DFT results

Task: estimate the hybrid DFT (HSE06) result for AcGaF6 [R-3m] (at 16 GPa).
Answer: softest optical mode frequency at q = 0 (negative if unstable) -118.5 1/cm

Task: estimate the PET-OMat-S (machine-learned potential) result for Ag$_{10}$InSn [C2/m, no. 12].
Answer: softest optical mode frequency at q = 0 (negative if unstable) 53.17 1/cm

Task: estimate the GFN1-xTB (tight binding) result for Ge$_5$C$_3$ [R3m, no. 160].
Answer: softest optical mode frequency at q = 0 (negative if unstable) 43.06 1/cm

Q: What does PET-OMat-S (machine-learned potential) give for V4Pt [R-3m]?
A: The softest optical mode frequency at q = 0 (negative if unstable) is 144.1 1/cm.

Task: estimate the rVV10 result for AlBiSe [P21/m] (+2.4% uniaxial strain along [010]).
Answer: softest optical mode frequency at q = 0 (negative if unstable) 45.75 1/cm

Task: estimate the DFT (r2SCAN) result for Cu2Sb-type manganese aluminum germanide [P4/nmm, no. 129] (under uniaxial strain of -1% in the [001] direction).
Answer: softest optical mode frequency at q = 0 (negative if unstable) 123.7 1/cm

Task: estimate the MACE-MPA-0+D3(BJ) (machine-learned potential) result for TiClI$_3$ [P6$_3$mc, no. 186] (under 6 GPa).
Answer: softest optical mode frequency at q = 0 (negative if unstable) -31.17 1/cm

Q: What does DFT (PBEsol) give for Mg$_2$Cd$_2$ZnS$_5$ [I$\bar{4}$m2, no. 119]?
A: The softest optical mode frequency at q = 0 (negative if unstable) is 45.99 1/cm, the ⟨ε$_∞$⟩ is 5.298, the direction-averaged lattice contribution to the thermal conductivity at 300 K is 7.409 W/m-K, the lattice thermal conductivity perpendicular to the c axis at 300 K is 8.574 W/m-K, the average κ$_L$ at 300 K (isotopically pure) is 7.625 W/m-K and the mean long-wavelength refractive index is 2.302.

Task: estimate the DFT (r2SCAN) result for MgCdZnO$_3$ [R3m, no. 160].
Answer: softest optical mode frequency at q = 0 (negative if unstable) 54.54 1/cm

Task: estimate the GAM result for InGa$_3$PSb$_3$ [P3m1, no. 156] (under uniaxial strain of -1% in the [0001] direction).
Answer: softest optical mode frequency at q = 0 (negative if unstable) 33.24 1/cm

Q: What does DFT (PBEsol) give for MnSnAl [P4$_2$/mmc, no. 131]?
A: The softest optical mode frequency at q = 0 (negative if unstable) is 66.89 1/cm.

Q: What does DFT (PBEsol) give for Co2N [Pnnm] (+1.8% shear strain between [010] and [100])?
A: The softest optical mode frequency at q = 0 (negative if unstable) is 110.1 1/cm.

Q: What does DFT (PBEsol) give for Al$_4$PAs$_2$Sb [P$\bar{4}$2m, no. 111] (under uniaxial strain of +2.4% in the [110] direction)?
A: The softest optical mode frequency at q = 0 (negative if unstable) is 81.01 1/cm, the direction-averaged lattice contribution to the thermal conductivity at 300 K is 32.43 W/m-K, the lattice thermal conductivity perpendicular to the c axis at 300 K is 32.26 W/m-K, the c-axis κ$_{lat}$ at 300 K is 32.78 W/m-K and the average κ$_L$ at 300 K (isotopically pure) is 32.97 W/m-K.

Q: What does DFT (PBEsol) give for Hf2TaSi6 [C222]?
A: The softest optical mode frequency at q = 0 (negative if unstable) is 91.64 1/cm, the electron-phonon coupling parameter is 0.270 and the electronic mean free path at T = 300 K is 14.49 nm.

Task: estimate the B3LYP result for InGa$_3$AlAs$_5$ [R3m, no. 160].
Answer: softest optical mode frequency at q = 0 (negative if unstable) 41.59 1/cm

Q: What does PET-MAD-S 1.6 (machine-learned potential) give for YInN$_2$ [Pmn2$_1$, no. 31]?
A: The softest optical mode frequency at q = 0 (negative if unstable) is 88.55 1/cm.

Task: estimate the MACE-MPA-0 (machine-learned potential) result for Zr$_4$AuAlN$_2$ [P$\bar{6}$m2, no. 187].
Answer: softest optical mode frequency at q = 0 (negative if unstable) 58.28 1/cm

Q: What does DFT (PBEsol) give for In$_4$GaAl$_3$As$_8$ [I$\bar{4}$m2, no. 119]?
A: The softest optical mode frequency at q = 0 (negative if unstable) is 42.02 1/cm, the direction-averaged lattice contribution to the thermal conductivity at 300 K is 16.34 W/m-K, the lattice thermal conductivity perpendicular to the c axis at 300 K is 16.84 W/m-K, the c-axis κ$_{lat}$ at 300 K is 15.35 W/m-K and the average κ$_L$ at 300 K (isotopically pure) is 16.38 W/m-K.

Q: What does rVV10 give for Ga4TeSeS2 [Cm] (-1% biaxial strain in the (100) plane)?
A: The softest optical mode frequency at q = 0 (negative if unstable) is 55.67 1/cm.

Q: What does DFT (r2SCAN) give for Y4FeRuNi2 [I4/mmm] (-2.25% biaxial strain in the (110) plane)?
A: The softest optical mode frequency at q = 0 (negative if unstable) is 86.30 1/cm.

Q: What does PET-OMat-S+D3(BJ) (machine-learned potential) give for ScAs$_3$Se$_6$ [R3m, no. 160]?
A: The softest optical mode frequency at q = 0 (negative if unstable) is 19.15 1/cm.

Task: estimate the optB88-vdW result for BiSbTe$_2$Cl$_2$ [Pm, no. 6].
Answer: softest optical mode frequency at q = 0 (negative if unstable) 51.14 1/cm

Q: What does hybrid DFT (HSE06) give for CaLa$_2$VO$_6$ [R$\bar{3}$, no. 148]?
A: The softest optical mode frequency at q = 0 (negative if unstable) is -89.93 1/cm.

Q: What does DFT (r2SCAN) give for BeAg2TiS4 [I-42m] (-3% uniaxial strain along [100])?
A: The softest optical mode frequency at q = 0 (negative if unstable) is 47.23 1/cm.

Task: estimate the DFT (PBEsol) result for Nb$_2$CrMn [Fm$\bar{3}$m, no. 225] (under uniaxial strain of -1% in the [001] direction).
Answer: softest optical mode frequency at q = 0 (negative if unstable) 236.2 1/cm

Q: What does vdW-DF2 give for WMoCo$_2$ [Cmmm, no. 65]?
A: The softest optical mode frequency at q = 0 (negative if unstable) is 53.96 1/cm.

Task: estimate the DFT (r2SCAN) result for half-Heusler TiCoSb [F-43m] (-3% uniaxial strain along [110]).
Answer: softest optical mode frequency at q = 0 (negative if unstable) 233.0 1/cm, direction-averaged lattice contribution to the thermal conductivity at 300 K 26.28 W/m-K and average κ$_L$ at 300 K (isotopically pure) 27.01 W/m-K
As measured, unstrained TiCoSb (F-43m) has a thermal conductivity of 19 W/(m K) (polycrystal, 295 K).

Task: estimate the hybrid DFT (HSE06) result for 2-MnP4 [P-1] (-2% biaxial strain in the (010) plane).
Answer: softest optical mode frequency at q = 0 (negative if unstable) 175.3 1/cm

Task: estimate the PET-OMat-S (machine-learned potential) result for B$_2$NP [P$\bar{4}$m2, no. 115] (+3% (110) biaxial strain, out-of-plane dimension fixed).
Answer: softest optical mode frequency at q = 0 (negative if unstable) 246.4 1/cm

Q: What does DFT (r2SCAN) give for Mg$_3$SnSe$_4$ [P4/mmm, no. 123] (constrained to the Mg$_3$SnS$_4$ lattice)?
A: The softest optical mode frequency at q = 0 (negative if unstable) is 50.85 1/cm.

Q: What does r²SCAN+D4 give for silver aluminium sulfide (AgAlS$_2$) [Pna2$_1$, no. 33] (under 2 GPa)?
A: The softest optical mode frequency at q = 0 (negative if unstable) is 34.27 1/cm, the ⟨ε$_∞$⟩ is 5.311 and the mean long-wavelength refractive index is 2.305.
When AgAlS2 (chalcopyrite, I-42d) at ambient pressure is measured, the refractive index is 2.3.

Task: estimate the HSE12s result for CoRuAu2 [I-4m2].
Answer: softest optical mode frequency at q = 0 (negative if unstable) 80.87 1/cm